Simulation summary

Compound  Symmetry  experiment  Functional  Remark  Result
Bi1 In1 Pt2 Ti2  I-42d  -  r2SCAN meta-GGA  -  electron effective mass m_n* (density of states) 2.0 m_e; effective conduction band density of states (300 K) 7.2e+19 cm⁻³; energy offset of the second conduction band from the first 0.00 eV; hole effective mass m_p* 1.4 m_e; density of states effective mass of holes 4.0 m_e; N_v at 300 K 2e+20 cm⁻³
Co2WGa  P4/mmm  -  r2SCAN meta-GGA  -  volume 12.5 Å³ per atom
MoFeGa  P-62m  -  r2SCAN meta-GGA  -  net spin moment 0.00 Bohr magnetons per atom
Ir1 Ni1 Pt1  P4mm  -  r2SCAN meta-GGA  -  compression modulus 267 GPa
Fr2Np3O8(TeO3)2  P-1  -  r2SCAN meta-GGA  -  electron effective mass m_n* (density of states) 11 m_e; effective conduction band density of states (300 K) 9.8e+20 cm⁻³; spacing of the two lowest conduction bands in the spin channel of the CBM 0.00 eV; density of states effective mass of holes 20 m_e; N_v at 300 K 2.3e+21 cm⁻³; VB1–VB2 splitting in the spin channel of the VBM 0.10 eV
Cl6 Cs2 Sn1 Sr1  Fm-3m  -  r2SCAN+rVV10  -  band center ε_3p − E_VBM of occupied Cl states -2.60 eV
Ca1 Ga1 O4 Tl1  Cmcm  -  HSE06 hybrid DFT  -  calculated bandgap energy 2.21 eV
Cu2 F6 Y1  C2/m  -  r2SCAN meta-GGA  -  calculated bandgap energy 0.00 eV
Au1 F5 Pd1  C2/c  -  HSE06 hybrid DFT  -  maximum absolute local magnetic moment on Pd (atomic-sphere integration) 0.60 μ_B; maximum absolute local magnetic moment on Au (atomic-sphere integration) 0.52 μ_B
ordered Cu3Ge0.25Si0.75  P4/mmm  -  r2SCAN meta-GGA  metallic, and in good metals electrons carry most of the heat  B/G 2.56; speed of longitudinal sound waves 5.45 km/s; sound velocity v_T (shear mode) 2.76 km/s; average sound velocity 3.10 km/s; Debye temperature 405 K; κ_min 1.2 W m-1 K-1
Ge1 N1 O2  Pm  -  r2SCAN+rVV10  -  average Bader charge of Ge 2.51 e; average Bader charge of O -1.25 e; average Bader charge of N 0.00 e
Tl2HgNpBr8  P2/m  -  r2SCAN+U  -  m(Np) 3.00 μ_B
IrBe2  Cmcm  -  r2SCAN meta-GGA  -  average Bader charge of Ir -3.19 e; average Bader charge of Be 1.59 e
Rb3 S8 U3 Zr1  R-3m  -  r2SCAN+rVV10  -  net spin moment 0.60 Bohr magnetons per atom
CePdIn2  Cmcm  saturation moment per atom 0.4 μB (powder, 4.2 K, Faraday balance)  r2SCAN meta-GGA  -  net spin moment 0.33 Bohr magnetons per atom
half-Heusler YNiBi  -  -  r2SCAN meta-GGA  -  ΔE(VB1–VB2) 0.00 eV